Crystal; Space group; Case; Functional; Remark; Result; measured
rutile titanium dioxide; -; -; DFT (LDA); -; volume per atom 10.1 Å3/atom; volume = 10.41 Å³/atom (diffraction)
Cr4Ga; I4/m, tetragonal; -; DFT (LDA); doubtful: it includes the strain energy of another functional's geometry; heat of formation -0.01 eV/atom; -
GeC (germanium carbide); Imm2, orthorhombic; -; GFN1-xTB (tight binding); -; minimum optical phonon frequency ω_min at the Γ point (imaginary modes negative) 148.2 1/cm; -
Li2O (lithium oxide); P4_2/mnm, tetragonal; under biaxial strain of +1% in the (001) plane; DFT-PBEsol; -; volume per atom 9.5 Å3/atom; unstrained Li2O (Fm-3m): volume = 8.22 Å³/atom (diffraction)